Simulation summary

| formula | symmetry | case | theory | remark | result | experimental value |
|---|---|---|---|---|---|---|
| CdI2-type tin diselenide | - | under biaxial strain of -1.5% in the (0001) plane | rev-vdW-DF2 | without LO-TO splitting | highest-frequency Γ mode without LO–TO splitting 237 cm-1 | - |
| vacancy-ordered double perovskite Rb2SnCl6 | Fm-3m | -3% uniaxial strain along [110] | AM05 | - | V/N 30 Å³/atom | unstrained Rb2SnCl6 (Fm-3m): volume = 28.94 Å³/atom (diffraction) |
| rhombohedral CdGa<sub>5</sub>P<sub>4</sub> (cadmium gallium phosphide) | R3m | - | SevenNet-0 (machine-learned potential) | - | second-order elastic constant C<sub>44</sub> 18.27 GPa; Poisson's ratio (Hill) 0.332; isotropic aggregate V<sub>P</sub> 4.386 km s⁻¹; aggregate shear-wave velocity V<sub>S</sub> 2.201 km s⁻¹; θ<sub>D</sub> from elastic constants 261.7 K | - |
| monoclinic Cd<sub>6</sub>MgSeTe<sub>6</sub> | Cm | - | PET-OMAD-S (machine-learned potential) | - | lowest ω<sub>opt</sub>(Γ) (< 0 if imaginary) 28.26 cm-1 | - |
| cubic K<sub>2</sub>PbCuBr<sub>6</sub> (potassium lead copper bromide) | Fm-3m | - | r2SCAN meta-GGA | - | V/N 32 Å³/atom | - |
| rhombohedral Cl<sub>3</sub>Ni<sub>3</sub>P<sub>3</sub>Te | R3 | ε_[0001] = +0.8%, uniaxial | PBE+D3(BJ) | - | average strain perpendicular to the loading direction -0.186 % | - |
| GeBiSb3S7 | P3m1 | at 2 GPa | rVV10 | - | V/N 24 Å³/atom | - |
| hexagonal C<sub>2</sub>HfSi | P6<sub>3</sub>mc | - | GW (G₀W₀@PBEsol) | - | calculated electronic band gap 1.5 eV | - |
| cubic Zr<sub>3</sub>CrN<sub>4</sub> (zirconium chromium nitride) | Pm-3m | - | DFT (PBEsol) | - | V/N 11 Å³/atom | - |
| monoclinic Ge<sub>5</sub>N<sub>8</sub>Si | Pm | uniaxial [010] strain of +2.4%, laterally clamped | DFT (PBE) | - | average nearest-neighbour interatomic distance 1.832 angstrom; shortest bond length from N to its first coordination sphere 1.752 angstrom; d<sub>max</sub> from N to its first coordination shell 1.893 angstrom | - |
| TiW2 | Fmmm | - | DFT (PBEsol) | - | density of electronic states g(E) within roughly 0.2 eV on either side of the Fermi level 1.015 states/eV per atom; mean magnitude of the group velocity on the Fermi surface 4.473 10⁵ m/s | - |
| monoclinic MoReS<sub>4</sub> (molybdenum rhenium sulfide) | Pm | ε_[100] = -1%, uniaxial | PBE+D3(BJ) | - | density of electronic states g(E) within roughly 0.2 eV on either side of the Fermi level 0.467 states/eV per atom; energy relative to the unstrained structure 0.857 meV per atom; uniaxial stress σ (positive in tension) -1.490 GPa | - |